Sr$_{2}$Rh$_{2}$Zn (Immm); r²SCAN; volume 22.4 Å³/atom
barium triselenide (BaSe$_{3}$) (Aea2); r2SCAN+rVV10; volume 31.6 Å³/atom; vs expt.: BaSe3 (P-421m): volume 28.15 Å³/atom (diffraction)
B2 MgPd; r²SCAN; volume 15.7 Å³/atom; vs expt.: volume 15.19 Å³/atom (diffraction)
Rh$_{3}$HgPbS$_{2}$ (R$\bar{3}$m); r²SCAN; volume 18.7 Å³/atom